* monoclinic In2Ga4SeS5 (space group Cm), two-dimensional crystal, number of layers: 2: PBE+D3 (remark: doubtful) conduction band minimum below the vacuum level 4.30 eV
* rhombohedral In3GaAs4 (space group R3m), point defect Hg_In (site 3 of 3), 1 of 12 replaced: DFT (PBE) cell length a 4.286 Å, cell parameter along the c axis 42.30 Å, mean dopant-site bond length (CN = 4) 2.651 Å, relative change in volume per atom -0.101 %
* monoclinic MoSTe (space group Cm): r2SCAN meta-GGA (remark: doubtful: it includes the strain energy of another functional's geometry) E_f -0.63 eV per atom
* rhombohedral Sb2Se2Te (space group R3m), two-dimensional crystal, number of layers: 2: PBE+D3(BJ) cleavage energy 0.48 J/m²
* η-AuSn4 (space group Ccce): r2SCAN meta-GGA mean density of states in a window of roughly ±0.4 eV centred on EF 0.368 states/eV per atom
* trigonal Ga3PAsSb (space group P3m1), (11-20) slab, 4.1 Å slab: DFT-LDA ionization energy 5.29 eV
* hexagonal In2GaAlO6 (space group P-6m2), point defect Mg_In, 25% Mg-doped: DFT (PBE) (remark: doubtful: a missing or small moment may come from starting with too little spin, or none) net magnetic moment of the simulation cell (spin only) 0.000 μ_B, highest spin moment of any atom 0.000 μ_B
* trigonal ScInN2 (space group P3m1), point defect C_N (next to 3 In and 1 Sc), +3.6% biaxial strain in the (0001) plane, 1/18 doping: DFT-LDA net magnetic moment of the simulation cell (spin only) 1 μ_B, highest spin moment of any atom 0.582 μ_B
* rhombohedral Mg3ZnSn2Si2O12 (space group R3): rigid-ion Morse (force field) Debye characteristic temperature from elastic data 573.3 K
* orthorhombic GeSc2TeS3 (space group Imm2): MACE-MPA-0 (machine-learned potential) (remark: doubtful: the cell and its end members may not have kept one structure) ΔE_mix vs. I-4m2 GeSc2Te4 and I-4m2 GeSc2S4 90.01 meV per atom
* monoclinic SnSSe (space group C2/m), two-dimensional crystal, number of layers: 3: PBE+D3(BJ) ionization energy 6.15 eV
* hexagonal MgYAg (space group P-62m), (10-10) slab, 6.5 Å slab: MACE-MPA-0 (machine-learned potential) surface energy σ 0.96 J/m²
* IrNi3GeSi3 (space group Pm), Ga substituting for Si (next to 2 Ge, 1 Ir and 5 Ni), 1 in 12: optB88-vdW (remark: doubtful: it includes the strain energy of another functional's geometry) substitution energy 0.04 eV
* cubic AlIn3N4 (space group Pm-3m): PBE+D3 (remark: doubtful: the cell and its end members may not have kept one structure) ΔE_mix vs. Fm-3m AlN and Fm-3m InN 197.0 meV per atom
* 3R-MoSSe: PBE+D3(BJ) cell length a 3.217 Å, cell parameter along the c axis 18.46 Å, ρ 6.232 g/cc, ⟨dNN⟩ 2.444 Å, mean interlayer distance 6.154 Å
* Mo6SnS8 (space group R-3), neutral H interstitial, 30-atom cell: DFT (PBE) (remark: doubtful) mean density of states in a window of roughly ±0.4 eV centred on EF 0.401 states/eV per atom
* MgZnW2O8 (space group P2), neutral W vacancy (site 2 of 2), 24-atom cell, from the pure elements: DFT (PBE) defect formation energy 12.63 eV
* rutile TiO2 (space group P42/mnm): HSE06 hybrid DFT calculated largest energy gap near the Fermi level 3.385 eV, calculated energy separation between the highest filled and lowest empty states 3.385 eV; vs expt.: band gap = 3.05 eV (rutile, 298 K)
* In2Ge2O7 (space group Fd-3m), neutral Cu interstitial, 44-atom cell, from the pure elements: revPBE+D3(BJ) (remark: doubtful: it includes the strain energy of another functional's geometry) defect formation energy 4.70 eV
* orthorhombic Ru5Si3 (space group Pbam), point defect V_Si^{0} (13-fold site), 32 atoms/cell: r2SCAN meta-GGA average outward breathing displacement of the defect's nearest neighbours -0.030 Å, max. displacement of host atoms 0.398 Å
* cuprite (red copper oxide): PBE+U volume 13.6 A^3/atom; vs expt.: volume = 12.97 Å³/atom (diffraction)
* tetragonal Ba4Zr3SnO12 (space group P4/mmm), point defect V_Zr^{0} (site 1 of 2), 40 atoms/cell: DFT (PBEsol) net magnetic moment of the simulation cell (spin only) 3.907 μ_B, highest spin moment of any atom 0.492 μ_B
* hexagonal WMoS4 (space group P-6m2), point defect Ta_W, 1 of 4 replaced: r2SCAN+D3(BJ) substitution energy -0.79 eV
* FePt (space group R-3m), (11-20) surface, 5.4 Å film: DFT (PBEsol) workfunction 4.81 eV